Simulation summary

high tridymite (SiO2) | HSE06 | calculated energy band gap: 7.11 eV; vs experiment: SiO2 (amorphous, fused silica): band gap = 9.0 eV (298 K)
ZrSSe in P3m1, 2D sheet, layer count 2 | PBE+D3(BJ) | calculated energy band gap: 0.52 eV; vs experiment: ZrSSe (P-3m1): band gap = 1.46 eV (single crystal, n-type, approximate)
Ga2SbBi in I-42d | PBE | calculated energy band gap: 0.00 eV
GeSi3 (11-20) surface in R3m, 3.9 Å slab, dangling bonds saturated with H | HSE06@PBE | calculated energy band gap: 2.85 eV
1T-HfS2 in P-3m1, sheet, 4 layers | HSE06 | calculated energy band gap: 1.88 eV; vs experiment: bulk HfS2 (CdI2-type layered hexagonal, P-3m1): band gap = 2.01 eV (single crystal, 300 K, optical absorption)
intermetallic Ti2GaAl (110) surface in Pmmm, 9.3 Å thin film | vdW-DF-cx | calculated energy band gap: 0.00 eV
tantalum vanadium fluoride (TaVF) in Cm, (010) facet, 6.1 Å thin film | LDA | calculated energy band gap: 0.00 eV
Al2O3 in P3121 | HSE06@PBE | calculated energy band gap: 5.36 eV; vs experiment: Al2O3 (phase not stated): band gap = 8.7 eV
Bi5SbTe9 in Cm, sheet, 2 layers | PBE0@PBE | calculated energy band gap: 1.44 eV
Cd4SeS3 in P-43m | PBE+D4 | calculated energy band gap: 0.89 eV
sodium magnesium arsenide (NaMgAs) in P4/nmm | HSE06@PBE | calculated energy band gap: 1.74 eV
actinium hydride (AcH2) in Fm-3m, (111) facet, 13.5 Å thin film | r2SCAN | calculated energy band gap: 0.00 eV
intermetallic RuCoAl (001) surface in Cmcm, 6.4 Å thin film | PBEsol | calculated energy band gap: 0.00 eV
tantalum niobium vanadium nitride (Ta2Nb3VN6) in P3 | PBEsol | calculated energy band gap: 0.00 eV
Nb, (110) film, about 9 Å thick, with W for the outermost Nb | PBE | calculated energy band gap: 0.00 eV
NbWTe2S2, 2D sheet | r2SCAN | calculated energy band gap: 0.00 eV